Calculated properties

SCAN predicts that Hg₃ZnSe₂Te₂ (P3m1) has an energy of formation of -0.25 eV per atom. PET-OMAD-S (machine-learned potential) predicts that Rb₂CuP (Cmcm) has an energy of formation of -0.28 eV per atom. PET-OMAD-S (machine-learned potential) gives RbScSe₂ (R3m) an energy of formation of -1.60 eV per atom. vdW-DF2 gives MgYCuAs₂ (P3m1) an energy of formation of -0.82 eV per atom. HSE06 predicts that K₂BiSbS₂Te₂ (P2₁/m) (2/2 SL) (remark: doubtful: it includes the strain energy of another functional's geometry) has an energy of formation of -0.66 eV per atom. LDA predicts that SrNiRuSi2 (I-4m2) (remark: doubtful: it includes the strain energy of another functional's geometry) has an energy of formation of -0.67 eV per atom. GGA-PBEsol gives HfZr₃Ti₃In (P3m1) (2/2 SL) an energy of formation of -0.04 eV per atom. r²SCAN predicts that Ca₂Al₂Ga₂SnGe (Cmmm) (1/1 SL) has an energy of formation of -0.22 eV per atom. r²SCAN gives MoWB4 (R3m) (1 + 1 superlattice) an energy of formation of -0.39 eV per atom. r²SCAN gives Y₄CdAuZn₂ (Pmm2) (1/1 SL) an energy of formation of -0.54 eV per atom. rSCAN gives TaMoC₂ (P6̄m2) (1/1 SL) an energy of formation of -0.27 eV per atom. r²SCAN gives Cu₂TlInSe₄ (I4̄) (1/1 SL) an energy of formation of -0.43 eV per atom. LDA gives PbSn2S2Te (Cmc21) (remark: doubtful: it includes the strain energy of another functional's geometry) an energy of formation of -0.41 eV per atom. GGA-PBEsol gives Cs₂SnGeI₆ (R3m) (2/2 SL) an energy of formation of -1.09 eV per atom. r²SCAN predicts that Cr2Fe4CoRu (P-4m2) (1 + 1 superlattice) (remark: doubtful: it includes the strain energy of another functional's geometry) has an energy of formation of 0.26 eV per atom. LDA predicts that Y₂TaNbO₈ (I4̄) (1/1 SL) (remark: doubtful: it includes the strain energy of another functional's geometry) has an energy of formation of -3.68 eV per atom. HSE06 gives CaMg2Se3 (P-3m1) an energy of formation of -1.65 eV per atom. vdW-DF-cx gives Ir₄GaSn₂Pb (P6̄m2) (2/2 SL) (remark: doubtful: it includes the strain energy of another functional's geometry) an energy of formation of 0.08 eV per atom. r2SCAN+rVV10 gives tungsten diboride (R3̄m) (remark: doubtful: it includes the strain energy of another functional's geometry) an energy of formation of -0.34 eV per atom. LDA predicts that Mo2IrPt5 (Amm2) (remark: doubtful: it includes the strain energy of another functional's geometry) has an energy of formation of -0.24 eV per atom. SG4 predicts that ZnSnTe₂ (R3̄m) (2/2 SL) has an energy of formation of -0.23 eV per atom. HSE06 gives InGaAl₂Sb₂As₂ (P222) (2/2 SL) (remark: doubtful: it includes the strain energy of another functional's geometry) an energy of formation of 0.00 eV per atom. SCAN gives NiPtAl₄ (Pmmn) (2/2 SL) (remark: doubtful: it includes the strain energy of another functional's geometry) an energy of formation of -0.84 eV per atom. In experiments on CuAsS (Pnma), the formation enthalpy is -64.3 kJ/mol (at 298 K, by electromotive force measurements). LDA predicts that lautite (CuAsS) (Pnma) (remark: doubtful: it includes the strain energy of another functional's geometry) has an energy of formation of -0.23 eV per atom.